Simulation summary

With M06-HF, we obtain for In7AlAs8 (F-43m) a calculated lowest direct bandgap of 5.135 eV.
Calculations on Mg3ZnO4 (Cmmm) (-2% (001) biaxial strain) with B3LYP yield a calculated lowest direct bandgap of 5.991 eV.
Calculations on LiN3 (lithium azide) (R-3m) with mBJ yield a calculated lowest direct bandgap of 5.400 eV.
Calculations on AuAlSiSe4 (I-4) with HSE12 yield a calculated lowest direct bandgap of 2.914 eV, a direction-averaged hole mass m_h (harmonic mean) of 0.913 mₑ, a Hill-averaged shear modulus G_H of 23.92 GPa, a Young's modulus (Voigt–Reuss–Hill average) of 60.11 GPa, a C11 of 60.86 GPa and a C12 of 26.53 GPa.
Calculations on YGaAlAs3 (C222_1) with DSH yield a calculated lowest direct bandgap of 2.107 eV.
With hybrid DFT (HSE06), we obtain for Ba2AgP (R-3m) a calculated lowest direct bandgap of 1.418 eV, a direction-averaged hole mass m_h (harmonic mean) of 0.894 mₑ, a Hill-averaged shear modulus G_H of 11.88 GPa, a Young's modulus (Voigt–Reuss–Hill average) of 29.89 GPa, a C11 of 41.56 GPa and a C12 of 12.62 GPa.
Calculations on MgTlBiCl6 (P312) with RS-DDH yield a calculated lowest direct bandgap of 5.700 eV.
With rVV10, we obtain for Sr2SCl2 (P-3m1) (remark: doubtful: it relaxed to a cell whose proportions differ from the given one's by over 8%) a calculated lowest direct bandgap of 3.874 eV.
With vdW-DF3-opt2, we obtain for Al7As5Sb2 (R3m) (at 6 GPa) a calculated lowest direct bandgap of 0.828 eV.
In experiments on MgSiO3 (enstatite, Pbca), the band gap is 8.8 eV (300 K, normal-incidence specular reflectance). Calculations on MgSiO3 (magnesium metasilicate) (Ibam) with BEEF-vdW yield a calculated lowest direct bandgap of 5.030 eV.
In the lab, unstrained HgS (hexagonal, P3121) shows a band gap of 2.0 eV (300 K). Calculations on cinnabar (mercury(II) sulfide) (-1.5% (10-10) biaxial strain) with DD-r2SCANH yield a calculated lowest direct bandgap of 2.311 eV.
Calculations on ZnIn3SbTe4 (P1) with hybrid DFT (HSE06) yield a calculated lowest direct bandgap of 1.503 eV.
Calculations on CdZn2S2Se (Imm2) with hybrid DFT (HSE06) yield a calculated lowest direct bandgap of 2.302 eV.
With GW (G0W0@r2SCAN), we obtain for In3AlSbAs3 (Pmm2) (lattice parameters set to In3AlSbP3 values) a calculated lowest direct bandgap of 1.204 eV.
Calculations on InGa3PAs3 (Pmm2) with M08-HX yield a calculated lowest direct bandgap of 3.710 eV.
With hybrid DFT (HSE06), we obtain for AuCuAl2Te4 (I-42m) a calculated lowest direct bandgap of 1.266 eV and a direction-averaged hole mass m_h (harmonic mean) of 0.247 mₑ.
Calculations on Be3Hg2Se3Te2 (Cm) with HISS+SOC yield a calculated lowest direct bandgap of 1.561 eV and a direction-averaged hole mass m_h (harmonic mean) of 0.475 mₑ.
Calculations on BeCu2SiS4 (I-42m) (+2% (100) biaxial strain) with hybrid DFT (HSE06) yield a calculated lowest direct bandgap of 2.804 eV.
Calculations on Na3In3SeS5 (P31m) (at a pressure of 1.5 GPa) with evGW0@r2SCAN yield a calculated lowest direct bandgap of 3.396 eV.
With hybrid DFT (HSE06), we obtain for ScCa2BiO6 (R3) (+1.12% [0001]/[11-20] shear strain) a calculated lowest direct bandgap of 3.950 eV.
With hybrid DFT (HSE06), we obtain for La2Sc2InN5 (R3m) a calculated lowest direct bandgap of 1.523 eV.
Calculations on In2SbAsS6 (Pmn2_1) with hybrid DFT (HSE06) yield a calculated lowest direct bandgap of 2.032 eV.
As measured, BeTe (F-43m) has a smallest direct gap of 4.2 eV. Calculations on BeTe (beryllium telluride) (P4/nmm) with HSE06+D3(BJ) yield a calculated lowest direct bandgap of 2.591 eV.
Calculations on In2Ga5As7 (R3m) (lattice parameters set to In2Ga5P7 values) with hybrid DFT (HSE06) yield a calculated lowest direct bandgap of 1.361 eV.
Calculations on Rb4Br2IClF4 (Amm2) (lattice parameters set to Cs4Br2IClF4 values) with DD-PBE0 yield a calculated lowest direct bandgap of 5.753 eV.
With hybrid DFT (HSE06), we obtain for Cs2Ag2Cd2Te3Se (C2) a calculated lowest direct bandgap of 1.695 eV.
Calculations on CsNbS2 (P-6m2) with GW (G0W0@HSE06) yield a calculated lowest direct bandgap of 1.455 eV.
Calculations on NaB2NbO6 (R-3) with DFT (PBEsol) yield a calculated lowest direct bandgap of 3.589 eV.
Calculations on Li3Ta2BiO9 (P-3m1) with hybrid DFT (HSE06) yield a calculated lowest direct bandgap of 3.898 eV.
With DFT-LDA, we obtain for CsRbZn2Sb2 (P-3m1) a calculated lowest direct bandgap of 0.322 eV.
With PBEsol+U, we obtain for AuCu3O2 (P2) a calculated lowest direct bandgap of 0.736 eV.
In experiments on WSe2 (P63/mmc) at ambient pressure, the smallest direct gap is 1.62 eV (300 K, piezoreflectance). With LMBJ, we obtain for 2H-tungsten(IV) selenide (at a pressure of 3 GPa) a calculated lowest direct bandgap of 1.623 eV.